Measurements on Ge (Fd-3m) find a cohesive energy of 3.85 eV per atom (experimental). Calculations on Ge with r²SCAN+rVV10 yield a cohesive energy of 4.06 eV per atom.
With r²SCAN+rVV10, we obtain for C15 LaPt₂ (Fd3̄m, cubic) a cohesive energy of 6.64 eV per atom.
With r2SCAN, we obtain for YTe₃ (Cmcm, orthorhombic) a cohesive energy of 3.79 eV per atom.
Calculations on alpha-YAl₃ with r2SCAN yield a cohesive energy of 4.20 eV per atom.
With r²SCAN+rVV10, we obtain for β-K2SO4-type Tl₂SeO₄ a cohesive energy of 3.62 eV per atom.
In experiments on TiO2 (I41/amd), the cohesive energy is 6.5625 eV per atom (anatase, 0 K). Calculations on anatase TiO2 (I41/amd) with r²SCAN+rVV10 yield a cohesive energy of 6.91 eV per atom.
Calculations on Zn₂Te₃O₈ (C2/c, monoclinic) with r²SCAN+rVV10 yield a cohesive energy of 3.92 eV per atom.
Calculations on bixbyite Lu₂O₃ with r2SCAN yield a cohesive energy of 7.30 eV per atom.
As measured, CrCl2 (Pnnm) has a cohesive energy of 3.58 eV per atom (heats of formation). Calculations on CrCl₂ (Pnnm, orthorhombic) with r2SCAN yield a cohesive energy of 3.41 eV per atom.
Experiment gives BaO (Fm-3m) a cohesive energy of 5.04 eV per atom (with the zero-point motion left in, extrapolated to 0 K, from enthalpies of formation and atomisation). With r²SCAN+rVV10, we obtain for rock-salt BaO (Fm3̄m, cubic) a cohesive energy of 5.37 eV per atom.
Calculations on Nowotny–Juza LiZnP with r2SCAN yield a cohesive energy of 2.80 eV per atom.
With r2SCAN, we obtain for In₄Se₃ (Pnnm, orthorhombic) a cohesive energy of 3.02 eV per atom.